Computed values

| compound | symmetry | method | atomic volume [Å3/atom] | experimental value |
|---|---|---|---|---|
| Pu₂PaTl₃S₆ | C2/m | r²SCAN+rVV10 | 26.9 | - |
| Zn₄La₃Sr | P4/mmm | r2SCAN | 27.1 | - |
| Fe₃Cr₂SbP₆O₂₄ | P1 | r²SCAN+U | 12.4 | - |
| Fr4FeGa3S8 | P1 | r²SCAN+rVV10 | 31.2 | - |
| PdMnLi₃O₆ | C2 | r2SCAN | 9.4 | - |
| Fe3RhPt4 | Pmma | r2SCAN | 14.1 | - |
| C11H14N4 | P-1 | r²SCAN+rVV10 | 8.4 | - |
| Ir₂NiHf | P4/mmm | r2SCAN | 14.5 | - |
| C5H4MnN2O5 | P21 | r²SCAN+rVV10 | 10.1 | volume = 10.62 Å³/atom (293 K, diffraction) |
| Rh₅RuLa₈ | I-4 | r2SCAN | 25.8 | - |
| CaSrBa₂ | F-43m | r2SCAN | 56.0 | - |
| Al₄SrSe₇ | Pmn2₁ | r²SCAN+rVV10 | 26.2 | - |
| Ti4AlSnC2 | P-6m2 | r2SCAN | 14.4 | - |
| Bi₂PrK₃Se₆ | C2/m | r²SCAN+rVV10 | 30.3 | - |
| AuCoZr | Cmcm | r2SCAN | 16.8 | - |
| Au₅SiSb | P4/mmm | r2SCAN | 18.8 | - |
| Ga₈Rh₃Er₃ | Immm | r2SCAN | 17.5 | - |
| CuCsBrCl | Cmcm | r²SCAN+rVV10 | 29.4 | - |
| C₇H₉N₃O₄ | P-1 | r²SCAN+rVV10 | 8.8 | volume = 9.62 Å³/atom (298 K, diffraction) |
| Co₂LaSb₂ | P4/nmm | r2SCAN | 19.9 | - |
| C₈H₈OS | P2₁/c | r²SCAN+rVV10 | 9.6 | - |
| TaVIr2 | P4/mmm | r2SCAN | 14.9 | - |
| RuZr₆Ge₂ | P-62m | r2SCAN | 20.1 | - |
| AmCeCl₆ | P-6 | r²SCAN+U | 25.9 | - |
| Ga₄Zn₅Mg₂ | Immm | r2SCAN | 17.6 | - |
| NiSbO2 | C2221 | r²SCAN+U | 13.9 | - |
| Ba2SiTe5 | Cm | r²SCAN+rVV10 | 38.5 | - |
| CuNi₁₅Sb₄ | P4/mmm | r2SCAN | 12.2 | - |
| NiS₂O₈ | C2/m | r²SCAN+U+rVV10 | 12.2 | - |
| CaMg2In4 | I4/mmm | r2SCAN | 24.9 | - |
| Sr2CeHfO6 | P21/c | r2SCAN | 14.8 | - |
| Pt₄NiFe₃ | Pmma | r2SCAN | 13.7 | - |